Experiment gives U3Si (I4/mcm) a = 6.033, c = 8.69 Å (D0c). Calculations on tetragonal U3Si (I4/mcm) with HSE06 yield a lattice parameter a of 6.055 Å and a c of 8.481 Å.

As measured, Fe2B2O5 (P-1) has a = 3.231, b = 6.157, c = 9.355 Å (single crystal, single-crystal diffraction, on the paper's own axes). With rVV10, we obtain for triclinic Fe2B2O5 (P-1) a lattice parameter a of 3.164 Å, a b lattice parameter of 6.492 Å, a c of 8.950 Å, an α of 102.74 degrees, a ∠(a, c) of 87.99 degrees and an interaxial angle gamma of 94.72 degrees.

In the lab, ReB2 (P63/mmc) shows a = 2.899, c = 7.493 Å (synchrotron powder XRD). With PBE, we obtain for hexagonal ReB2 (P63/mmc) a lattice parameter a of 2.910 Å and a c of 7.497 Å.

In the lab, CaFeSi2O6 (C2/c) shows a = 9.851, b = 9.021, c = 5.252 Å (powder XRD, on the paper's own axes). With r2SCAN+D4, we obtain for clinopyroxene CaFeSi2O6 a lattice parameter a of 9.825 Å, a b lattice parameter of 8.956 Å, a c of 5.219 Å and a ∠(a, c) of 104.28 degrees.

Experiment gives CsErZnSe3 (Cmcm) a = 4.117, b = 15.816, c = 10.857 Å (153 K, diffraction, on the paper's own axes). With optB88-vdW, we obtain for CsErZnSe3 (Cmcm) a lattice parameter a of 4.132 Å, a b lattice parameter of 15.823 Å and a c of 10.863 Å.

With r2SCAN+D4, we obtain for GaBr3 (P21/c) a lattice parameter a of 8.876 Å, a b lattice parameter of 5.620 Å, a c of 10.999 Å and a ∠(a, c) of 107.81 degrees.

Measurements on CsHoZnTe3 (Cmcm) find a = 4.376, b = 16.721, c = 11.582 Å (153 K, diffraction, on the paper's own axes). With PBE, we obtain for CsHoZnTe3 (Cmcm) a lattice parameter a of 4.425 Å, a b lattice parameter of 17.343 Å and a c of 11.698 Å.

Experiment gives TaN (Fm-3m) a = 4.336 Å (δ, NaCl type, 298 K). With revTPSS, we obtain for δ-TaN a lattice parameter a of 4.391 Å.

Experimentally, BaSm2ZnO5 (Pnma) has a = 12.588, b = 5.812, c = 7.205 Å (diffraction, on the paper's own axes). Calculations on BaSm2ZnO5 (Pnma) with r²SCAN yield a lattice parameter a of 12.556 Å, a b lattice parameter of 5.808 Å and a c of 7.204 Å.

When Tl3PS4 (Pnma) is measured, a = 8.733, b = 10.849, c = 8.959 Å (diffraction, on the paper's own axes). With r2SCAN-L, we obtain for Tl3PS4 (Pnma) a lattice parameter a of 8.915 Å, a b lattice parameter of 11.002 Å and a c of 9.130 Å.

In the lab, MoPt (Pmma) shows a = 4.475, b = 2.729, c = 4.914 Å (on the paper's own axes). Calculations on orthorhombic MoPt (Pmma) with r²SCAN yield a lattice parameter a of 4.484 Å, a b lattice parameter of 2.737 Å and a c of 4.958 Å.

Experiment gives YAsO4 (I41/amd) a = 7.039, c = 6.272 Å (chernovite, single crystal). Calculations on zircon-type YAsO4 with rVV10 yield a lattice parameter a of 7.119 Å and a c of 6.389 Å.

As measured, Th7Rh3 (P63mc) has a = 10.031, c = 6.287 Å (D102). With HSE06+D3, we obtain for Th7Rh3 (P63mc) a lattice parameter a of 9.777 Å and a c of 6.169 Å.

With r2SCAN+D3, we obtain for tetragonal ScCu2 (I4/mmm) a lattice parameter a of 3.241 Å and a c of 8.272 Å.

Experiment gives ThC2 (C2/c) a = 6.691, b = 4.231, c = 6.744 Å (monoclinic C2/c, powder, on the paper's own axes). Calculations on alpha-ThC2 with PBE yield a lattice parameter a of 6.736 Å, a b lattice parameter of 4.264 Å, a c of 6.722 Å and a ∠(a, c) of 103.58 degrees.

Measurements on NaInSe2 (R-3m) find a = 3.972, c = 20.89 Å (diffraction). Calculations on rhombohedral NaInSe2 (R-3m) with LAK yield a lattice parameter a of 4.049 Å and a c of 20.852 Å.

In the lab, Cu2CoSnS4 (I-42m) shows a = 5.4, c = 10.796 Å (stannite, powder XRD). With PBE, we obtain for stannite Cu2CoSnS4 a lattice parameter a of 5.414 Å and a c of 10.729 Å.

Measurements on OsAs2 (Pnnm) find a = 5.406, b = 6.175, c = 2.994 Å (298 K, diffraction, on the paper's own axes). Calculations on omeiite (OsAs2) (Pnnm) with HSE06 yield a lattice parameter a of 5.404 Å, a b lattice parameter of 6.190 Å and a c of 3.009 Å.

Measurements on RhSn2 (I4/mcm) find a = 6.41, c = 5.656 Å (C16, phase stable above 500 C). With rev-vdW-DF2, we obtain for RhSn2 (I4/mcm) a lattice parameter a of 6.455 Å and a c of 5.736 Å.

Measurements on RbTiO(PO4) (Pna21) find a = 12.995, b = 6.518, c = 10.582 Å (diffraction, on the paper's own axes). Calculations on RbTiO(PO4) (Pna21) with PBE+D3 yield a lattice parameter a of 13.021 Å, a b lattice parameter of 6.542 Å and a c of 10.580 Å.

Measurements on Mn2B (I4/mcm) find a = 5.148, c = 4.208 Å (CuAl2 type, X-ray diffraction). Calculations on tetragonal Mn2B (I4/mcm) with r2SCAN+D3 yield a lattice parameter a of 5.078 Å and a c of 4.208 Å.

As measured, KCN (Pmmn) has a = 4.187 Å (45 K, time-of-flight neutron powder diffraction, on the paper's own axes). With optB88-vdW, we obtain for orthorhombic KCN (Pmmn) a lattice parameter a of 4.133 Å, a b lattice parameter of 6.031 Å and a c of 5.294 Å.

When Ba2CoWO6 (Fm-3m) is measured, a = 8.106 Å (cubic double perovskite, rock-salt ordered, 300 K, neutron powder diffraction). With r2SCAN+D4, we obtain for double perovskite Ba2CoWO6 a lattice parameter a of 8.084 Å.

Experiment gives CuCrO2 (R-3m) a = 2.976, c = 17.11 Å (delafossite, 300 K, hexagonal setting, diffraction). With HSEsol, we obtain for 3R-CuCrO2 a lattice parameter a of 2.945 Å and a c of 16.924 Å.

In experiments on MoF5 (C2/m), a = 9.65, b = 14.245, c = 5.31 Å (293 K, powder XRD, on the paper's own axes). Calculations on MoF5 (C2/m) with PBE0 (remark: it relaxed far from the starting structure) yield a lattice parameter a of 10.372 Å, a b lattice parameter of 14.681 Å, a c of 6.098 Å and a ∠(a, c) of 87.46 degrees.

When Li2MoO4 (R-3) is measured, a = 14.24 Å. Calculations on rhombohedral Li2MoO4 (R-3) with PBE+D3 yield a lattice parameter a of 14.311 Å and a c of 9.553 Å.

Experimentally, Sc2O3 (Ia-3) has a = 9.847 Å (bixbyite). With rev-vdW-DF2, we obtain for bixbyite Sc2O3 a lattice parameter a of 9.840 Å.

When BaSe (Fm-3m) is measured, a = 6.6 Å. Calculations on rock-salt BaSe (Fm-3m) with B3LYP yield a lattice parameter a of 6.734 Å.

As measured, Th2S3 (Pnma) has a = 10.99, b = 3.96, c = 10.85 Å (diffraction, on the paper's own axes). With RPBE, we obtain for orthorhombic Th2S3 (Pnma) a lattice parameter a of 10.929 Å, a b lattice parameter of 3.950 Å and a c of 11.049 Å.

Calculations on tetragonal MnGeP2 (I-42d) with MS2 yield a lattice parameter a of 5.554 Å and a c of 10.531 Å.

Experimentally, CsGeBr3 (R3m) has a = 7.899, c = 9.998 Å (powder X-ray diffraction). With SCAN, we obtain for rhombohedral perovskite CsGeBr3 a lattice parameter a of 7.853 Å and a c of 9.889 Å.

In experiments on CaH2 (Pnma), a = 5.97, b = 3.602, c = 6.834 Å (150 K, diffraction, on the paper's own axes). Calculations on cotunnite-type CaH2 with HSE06+D3 yield a lattice parameter a of 5.772 Å, a b lattice parameter of 3.506 Å and a c of 6.638 Å.